Pb2ScNbO6 (space group Pmm2) by HSE -> calculated energy gap 3.40 eV; vs measured: Pb2ScNbO6 (alloy, Pm-3m): band gap 3.2 eV (optical absorption edge)
anti-Ruddlesden–Popper As2Ca4O (space group I4/mmm, No. 139), uniaxial [001] strain of +1% by TPSS -> direction-averaged hole mass mh (harmonic mean) 0.350 m0
AgInSeS (space group I212121), +2% biaxial strain in the (010) plane by GGA-PBE (remark: doubtful: the gap is so narrow that the bands may be crossed or inverted) -> calculated energy gap 0.13 eV
Cl2CuI2Sb (space group P3m1, No. 156), at 1 GPa by PBE+D3(BJ) -> calculated energy gap 0.00 eV
orthorhombic N2SiZn, under biaxial strain of +0.8% in the (010) plane by HSE06@PBE -> calculated energy gap 4.80 eV
CuPt-ordered GaInSb2 by GGA-PBEsol -> relative energy vs. P-4m2 ordering 5.677 meV atom⁻¹
AlO3Y (space group R-3c, No. 167), uniaxial [0001] strain of +0.5% by GGA-PBEsol -> wavenumber of the lowest-lying optical phonon at the Brillouin zone centre (negative if imaginary) -28.49 1/cm, average high-frequency dielectric constant 4.278; vs measured: unstrained AlO3Y (orthorhombic distorted perovskite (Pbnm), Pnma): electronic permittivity 3.625 (single crystal, along b, 300 K, spectroscopic ellipsometry)
InAlPAs (space group Pmm2), +3% biaxial strain in the (001) plane, other dimensions held by GGA-PBE -> calculated energy gap 0.60 eV
GeSi3O8 (space group Pmmm), at 15 GPa by GGA-PBEsol -> electron band mass 0.48 m0
Cl5K4Na (space group C2/m, No. 12), under biaxial strain of +1% in the (001) plane by SevenNet-l3i5+D3(BJ) (machine-learned potential) -> mean atomic volume 29.1 Å³/atom
B4TaW (space group P-6m2, No. 187) by GGA-PBE -> E_f -0.49 eV/atom
F2O4WZr (space group Pmmm, No. 47) by PET-OMAD-S (machine-learned potential) -> wavenumber of the lowest-lying optical phonon at the Brillouin zone centre (negative if imaginary) -208.6 1/cm
CdGa3O12Sc3Zn2 (space group Cm, No. 8), uniaxial [010] strain of -1% by GGA-PBEsol -> ΔE vs. the undeformed cell 0.651 meV atom⁻¹, σ (uniaxial, tension positive) -1.652 GPa
MgSiO3 (space group R32) by PBE0@PBE -> calculated minimum direct energy gap 8.026 eV; vs measured: MgSiO3 (enstatite, Pbca): band gap 8.8 eV (300 K, normal-incidence specular reflectance)
beta-AlLi (space group Fd-3m, No. 227), under biaxial strain of +1.5% in the (001) plane by SevenNet-l3i5 (machine-learned potential) (remark: without LO-TO splitting) -> highest optical phonon frequency at Γ 370 1/cm
CuAl2-type NiZr2, under biaxial strain of +3% in the (001) plane by EAM (force field) -> mean atomic volume 18.2 Å³/atom; vs measured: unstrained NiZr2 (I4/mcm): volume 18.32 Å³/atom (diffraction)
Ge3N8Sn3 (space group Pm, No. 6) by PET-OMat-S+D3(BJ) (machine-learned potential) -> E_f 0.02 eV/atom
N2OSiTi (space group Cc, No. 9) by GGA-PBEsol -> calculated energy gap 2.41 eV
Al2NiRu (space group P4/mmm, No. 123) by GGA-PBEsol -> E_f -0.68 eV/atom
MgMn4S6 (space group R-3, No. 148) by GGA-PBE -> D(E) averaged from about 0.4 eV below to about 0.4 eV above EF 0.548 states/eV per atom, spin polarization P close to the Fermi level -3.06 %, largest on-site spin moment 3.282 μ_B
C6GeSi7 (space group Imm2, No. 44), uniaxial [001] strain of -0.8% by GGA-PBE -> D(E) averaged from about 0.4 eV below to about 0.4 eV above EF 0.070 states/eV per atom, ΔE vs. the undeformed cell 0.549 meV atom⁻¹, σ (uniaxial, tension positive) -1.756 GPa
NZr (space group I4/mmm, No. 139), at 10 GPa by GGA-PBEsol (remark: doubtful) -> D(E) averaged from about 0.4 eV below to about 0.4 eV above EF 0.302 states/eV per atom
beta-SeSn (space group Cmcm, No. 63), (010) plane strained biaxially by +1.6%, remaining dimensions unchanged by rev-vdW-DF2 -> wavenumber of the lowest-lying optical phonon at the Brillouin zone centre (negative if imaginary) -59.11 1/cm
Mg2O5Zn3 (space group R3m, No. 160) by GGA-PBE -> direction-averaged hole mass mh (harmonic mean) 0.811 m0
PdSi6Sr2Zn (space group Cm, No. 8) by rVV10 -> D(E) averaged from about 0.2 eV below to about 0.2 eV above EF 0.240 states/eV per atom
ZnSnO2 (space group P4mm) by rev-vdW-DF2 (remark: without LO-TO splitting) -> highest optical phonon frequency at Γ 520 1/cm
ZrSn3Se8 (space group P-3m1), +1.5% biaxial strain in the (0001) plane, other dimensions held by r²SCAN -> direction-averaged hole mass mh (harmonic mean) 0.533 m0
defect chalcopyrite CdGa2Te4 (space group I-4, No. 82), uniaxial [001] strain of +0.75% by GGA-PBE -> unit cell dimension a 6.232 angstrom, unit-cell edge length c 12.08 angstrom, theoretical density 5.395 g/cm³, mean nearest-neighbour (NN) spacing 2.702 angstrom, shortest Cd nearest-neighbour distance 2.866 angstrom, maximum first-shell Cd–neighbour separation r_max 2.866 angstrom; vs measured: unstrained CdGa2Te4 (defect chalcopyrite, I-4): density 5.77 g/cm³; unstrained CdGa2Te4 (thiogallate, I-4): a = 6.093, c = 11.81 Å
HgMgSeTe (space group R3m, No. 160), shear strain of +6.75% between the [11-20] and [0001] directions by GGA-PBEsol -> mean nearest-neighbour (NN) spacing 2.671 angstrom, shortest Hg nearest-neighbour distance 2.676 angstrom, maximum first-shell Hg–neighbour separation r_max 2.789 angstrom
GeSe2Sn (space group R-3m, No. 166), under biaxial strain of -1% in the (0001) plane by GGA-PBE -> mean atomic volume 25.1 Å³/atom
Bi5GaIn5Sb (space group Pmm2, No. 25), uniaxial strain ∥ [010]: +2%, transverse dimensions constant by PBE+D3(BJ) -> mean nearest-neighbour (NN) spacing 3.095 angstrom, shortest Bi nearest-neighbour distance 3.066 angstrom, maximum first-shell Bi–neighbour separation r_max 3.153 angstrom
SiSn (space group Imm2, No. 44) by r²SCAN -> GH 40.43 GPa, E_Hill 99.80 GPa, Poisson's ratio (Voigt–Reuss–Hill average) 0.234, empirical-model Hv 6.105 GPa, isotropic aggregate VP 5.087 km/s, polycrystalline transverse sound velocity 2.997 km/s